Calculated properties

HSE gives substitutional Bi on the Pb site (BiPb) in rock-salt lead selenide (Fm-3m) (12.5% Bi doping) (remark: doubtful) a net spin magnetization integrated over the cell of 0.000 μ_B and a maximum spin magnetic moment on a single atom of 0.000 μ_B.
SevenNet-0 (machine-learned potential) predicts that the sodium silver fluoride Na3Ag2F5 (Immm) has a lowest zone-center optical phonon frequency (negative if imaginary) of 51.36 1/cm.
GGA-PBEsol predicts that Cu2InGaO4 (P-3m1) has a G_VRH of 43.53 GPa, a Young's modulus (Voigt–Reuss–Hill average) of 119.1 GPa, an elastic constant C11 of 192.6 GPa, an elastic constant C12 of 88.85 GPa and an elastic constant C13 of 115.3 GPa.
r²SCAN gives a neutral Hf vacancy (next to 1 C and 5 N) in Hf4CN3 (Cmmm) (32-atom cell) an average outward displacement of the defect's nearest neighbors of 0.111 Å and a largest atomic shift in the host crystal of 0.128 Å.
PET-MAD-S 1.6 (machine-learned potential) predicts that the sodium chloride (110) surface (4.0 Å thick) has a specific surface energy of 0.4 J m-2. When NaCl (Fm-3m) is measured, the surface energy is 0.3 J/m² (single crystal).
GGA-PBE predicts that a slab model of the (10-10) surface of lithium chloride (approximately 14 Å thick, with F on the outermost Cl sites) has a calculated minimum direct band gap of 5.760 eV.
GGA-PBEsol predicts that Sc4InN5 (Immm) has a harmonic average of the effective mass of holes over crystal directions of 0.521 m_e.
r²SCAN gives TaNbAsP (Imm2) a density of electronic states g(E) within roughly 0.2 eV on either side of the Fermi level of 0.157 states/eV per atom and an average Fermi velocity of 3.502 10⁵ m/s.
GGA-PBE gives the (010) face of rhodium platinum oxide RhPtO4 (Cmmm) (6.5 Å thick) a vacuum work function of 6.7 eV.
r²SCAN predicts that YSi2TaO8 (I-4) has a cell parameter a of 4.738 Å and a unit-cell parameter c of 10.64 Å.
r2SCAN+D3(BJ) predicts that zinc-blende MgSe (F-43m) has a calculated widest gap in the density of states around E_F of 3.415 eV and a calculated HOMO-LUMO gap of 3.415 eV. When it is measured, the band gap is 4.05 eV (zinc blende, 300 K).
r²SCAN predicts that a sheet of HfNI (R-3m) (2 layers) has a calculated band gap of 1.2 eV.
PW91 predicts that the CuPt-ordered GaAlAs2 (11-20) surface (14.0 Å thick) has an ionization potential (IP) of 5.0 eV.
GGA-PBEsol gives the Pb2SSe (100) surface (P4/nmm) (4.3 Å thick) a calculated minimum direct band gap of 1.766 eV. Experimentally, bulk PbS0.5Se0.5 (alloy, Fm-3m) has a band gap of 0.33 eV (300 K).
GGA-PBE gives substitutional Ga on the Si site (GaSi) in Ti3Si3N8 (P-6) (1 in every 9 substituted) (remark: doubtful: the moment doesn't fit the electron count, so bands are partly filled on this k-mesh) a net spin magnetization integrated over the cell of 0.708 μ_B and a maximum spin magnetic moment on a single atom of 0.150 μ_B.
r2SCAN+D3(BJ) predicts that substitutional Ga on the Nb site (GaNb) (site 1 of 2) in niobium tungsten molybdenum sulfide Nb2WMoS8 (Pmm2) (1 in every 8 substituted) has a density of electronic states g(E) within roughly 0.4 eV on either side of the Fermi level of 0.371 states/eV per atom.
GGA-PBE gives Sn substituting for Al (next to 1 Al and 3 Te) in a sheet of Al2TeSe (1 in 18) (remark: doubtful) a vacuum work function of 3.9 eV.
DFT-LDA gives the Hf4CN2 (100) surface (I4/mmm) (11.2 Å thick) a density of electronic states g(E) within roughly 0.2 eV on either side of the Fermi level of 0.490 states/eV per atom.
vdW-DF-C09 gives the titanium nitride (001) surface (18.9 Å thick) a density of electronic states g(E) within roughly 0.2 eV on either side of the Fermi level of 0.393 states/eV per atom.
GGA-PBEsol gives the GeSnO4 (010) surface (Cmmm) (13.1 Å thick) an ionization potential (IP) of 7.5 eV.
GGA-PBEsol gives the Ta2BP (11-20) surface (R-3m) (5.0 Å thick) a specific surface energy of 2.7 J m-2.
DFT-LDA predicts that a two-dimensional structure of SnBiSbTe4 (R3m) (1 ML) has an ionization potential (IP) of 5.3 eV.
r²SCAN gives L12-ordered AgAu3 a density of electronic states g(E) within roughly 0.4 eV on either side of the Fermi level of 0.270 states/eV per atom.
PBE+D3(BJ) gives a sheet of Cd2ZnCl6 (C2/m) (1 layer) a calculated band gap of 4.1 eV.
rev-vdW-DF2 predicts that a two-dimensional structure of 2H-tungsten disulfide (N = 2 layers) has an ionization potential (IP) of 5.6 eV. In the lab, WS2 (R3m) shows an ionisation energy of 5.74 eV (film, 1 layer).
MS2 gives PbSiCSn (Cm) (remark: doubtful: it includes the strain energy of another functional's geometry) a ΔE_f of 0.6 eV/atom.
HSE gives Zn2SeTe (R3m) a calculated minimum direct band gap of 1.522 eV. Measurements on ZnSe0.5Te0.5 (alloy, F-43m) find a band gap of 2.12 eV.
PET-OMat-S (machine-learned potential) gives B2NAs (P3m1) a cell volume per atom of 10 Å³/atom.
PET-OMAD-S (machine-learned potential) gives the tin lead sulfide SnPb3S4 (Pm-3m) a largest normal-mode wavenumber at the simulation cell's Brillouin-zone center of 120.5 1/cm.
HSE03 gives substitutional I on the Se site (ISe) (next to 1 Bi and 2 Sb) in a sheet of BiSbSe2Te (1 in every 8 substituted) a calculated widest gap in the density of states around E_F of 1.051 eV and a calculated HOMO-LUMO gap of 0.000 eV.
GGA-PBEsol predicts that a neutral Ge monovacancy (VGe) (site 3 of 4) in Sn3SiGe4 (P3m1) (32-atom supercell) has an average outward displacement of the defect's nearest neighbors of -0.531 Å and a largest atomic shift in the host crystal of 2.215 Å.
GGA-PBEsol predicts that Heusler FeCo2Ge (Fm-3m) has an average Fermi velocity of 2.659 10⁵ m/s and a maximum spin magnetic moment on a single atom of 2.742 μ_B.